Simulation summary

PET-OMat-S (machine-learned potential) gives AuCsS3 [C2/c] an atomic volume of 33 A^3/atom.
MACE-MPA-0 (machine-learned potential) predicts that NiAs-type niobium monosulfide [P6_3/mmc] ((10-10)-plane biaxial strain: +3%) has an atomic volume of 16 A^3/atom. Measurements on unstrained NbS (P63/mmc) find a volume of 15.42 Å³/atom (diffraction).
DFT (PBEsol) gives ZrGeSb [P4/nmm] an atomic volume of 21 A^3/atom.
r²SCAN+SOC gives Cu4S4Zr [I-42m] an atomic volume of 18 A^3/atom.
GFN1-xTB (tight binding) gives Si2Sn [Imma] ((001)-plane biaxial strain: -1.5%) an atomic volume of 24 A^3/atom.
r2SCAN meta-GGA gives NbPdRh2 [P4/mmm] an atomic volume of 15 A^3/atom.
r2SCAN meta-GGA predicts that YScN2 [Pmmn] (+0.75% biaxial strain in the (001) plane) has an atomic volume of 13 A^3/atom.
DFT-LDA predicts that AgNiSrZn2 [Cmcm] has an atomic volume of 18 A^3/atom.
PET-OMAD-S+D3(BJ) (machine-learned potential) gives In2N5Sc2Y [R3m] an atomic volume of 12 A^3/atom.
r2SCAN meta-GGA predicts that Cu3FeN6Si6 [P-31m] has an atomic volume of 20 A^3/atom.
PBEsol+U predicts that BaO8SnV2 [P-3m1] has an atomic volume of 16 A^3/atom.
DFT (PBEsol) gives CN3TaV3 [P4mm] an atomic volume of 9 A^3/atom.
r2SCAN meta-GGA predicts that Cd3Mg3Se2Te4 [P3m1] has an atomic volume of 32 A^3/atom.
DFT-LDA predicts that GaGeSrZn2 [I4mm] has an atomic volume of 19 A^3/atom.
PET-MAD-S 1.6 (machine-learned potential) gives barium hexafluorotitanate [Fm-3m] an atomic volume of 23 A^3/atom.
r2SCAN meta-GGA predicts that NiAuIn2 [P-3m1] has an atomic volume of 20 A^3/atom.
PET-OMat-S (machine-learned potential) predicts that CdMgSSe [Pmm2] has an atomic volume of 21 A^3/atom.
DFT-LDA gives BaBiClO2 [Cmcm] an atomic volume of 21 A^3/atom.
OFR2 predicts that MoNi5 [P-62m] has an atomic volume of 11 A^3/atom.
DFT (PBEsol) gives Al2PtRu3Ti2 [I-4m2] an atomic volume of 14 A^3/atom.
WC gives aluminum antimonide ((110)-plane biaxial strain: +2.4%) an atomic volume of 31 A^3/atom. As measured, unstrained AlSb (F-43m) has a volume of 28.86 Å³/atom (diffraction).
r²SCAN+D3(BJ)-ATM+SOC gives Br4CdCl2IrRb [C2] an atomic volume of 32 A^3/atom.
r²SCAN+SOC gives Cd3Hg2ZnS6 [P3m1] an atomic volume of 25 A^3/atom.
optB86b-vdW gives CuLaY4 [P4/mmm] an atomic volume of 28 A^3/atom.